Computed values

Task: estimate the HSE06+D3(BJ) result for a Pt atom occupying an Ag lattice site (Pt$_{Ag}$) in AgC$_4$N$_3$ (space group Ima2) (site fraction 1/6) (remark: doubtful: it includes the strain energy of another functional's geometry).
Answer: substitution energy 1.39 eV

Task: estimate the optB88-vdW result for Hf$_2$Se (space group P6$_3$/mmc).
Answer: mean density of states in a window of roughly ±0.2 eV centred on E$_F$ 0.395 states/eV per atom

Q: What does r2SCAN give for CuZr$_4$As (space group P4/mcc)?
A: The ΔE$_f$ is -0.56 eV/atom.

Q: What does HSE06 give for a neutral Pt-site vacancy (V$_{Pt}$) in PtRh$_3$ (space group P6$_3$/mmc) (supercell of 24 atoms)?
A: The mean density of states in a window of roughly ±0.4 eV centred on E$_F$ is 1.262 states/eV per atom.

Q: What does PBEsol+D3 give for LaCa$_2$SbO$_6$(001) (space group P2$_1$/c) (4.1 Å thick)?
A: The E$_{vac}$ − E$_{VBM}$ is 3.39 eV.

Task: estimate the HSE06 result for a vanadium atom occupying an Al lattice site in AlCo$_2$Si$_2$ (space group P-3m1) (site fraction 1/6).
Answer: substitution energy 0.51 eV

Task: estimate the r2SCAN-L result for a Zn atom occupying a Pd lattice site (Zn$_{Pd}$) (12-fold site) in InPd$_5$Ge (space group P4/mmm) (site fraction 1/20) (remark: doubtful: it includes the strain energy of another functional's geometry).
Answer: substitution energy -0.11 eV

Task: estimate the OFR2 result for a neutral Sc vacancy (14-fold site) in Mg5Sc3 (space group I4/mmm) (32-atom cell).
Answer: mean density of states in a window of roughly ±0.4 eV centred on E$_F$ 0.844 states/eV per atom

Task: estimate the PBEsol result for AuPt$_2$Ru(11-20) (space group R-3m) (5.5 Å thick).
Answer: work function φ 5.17 eV

Task: estimate the PBE0 result for Ti substituting for Sc (site 2 of 2) in YScO3 (space group R3) (1 in 8) (remark: doubtful).
Answer: theoretical width of the largest electronic gap close to E$_F$ 3.490 eV
Experiment gives YScO3 (amorphous) a band gap of 6.0 eV (film).

Q: What does r2SCAN give for an isolated sheet of W$_4$NbS$_8$Se$_2$ (space group Cm) (number of layers: 1)?
A: The work function φ is 5.78 eV.

Task: estimate the HSE06 result for a Li atom occupying a Cu lattice site (Li$_{Cu}$) in CuSrGe (space group P4/nmm) (site fraction 1/8).
Answer: mean density of states in a window of roughly ±0.4 eV centred on E$_F$ 0.406 states/eV per atom

Task: estimate the LDA result for CsBr3 (space group Pnma) (remark: doubtful: it includes the strain energy of another functional's geometry).
Answer: ΔE$_f$ -1.28 eV/atom
When it is measured, the formation enthalpy is -432.6 kJ/mol (298.15 K, National Bureau of Standards evaluation of measurements).

Task: estimate the PBEsol result for a (001) surface slab of Ni$_4$Rh$_3$ (~12 Å thick ({100} of the parent cubic lattice), outermost Rh replaced by Ru).
Answer: mean nearest-neighbour (NN) spacing 2.495 Å, separation of the outermost nuclei along the surface normal 10.21 Å and first-neighbor distance from a substitutional site to the film's host atoms 2.495 Å

Q: What does WC give for a Hg atom occupying an In lattice site (Hg$_{In}$) in InPt$_7$ (space group Fm-3m) (site fraction 1/4)?
A: The mean density of states in a window of roughly ±0.4 eV centred on E$_F$ is 1.037 states/eV per atom.

Q: What does HSE06+D3 give for H$_3$CdSI$_3$ (space group P1)?
A: The theoretical VBM–CBM gap is 3.27 eV.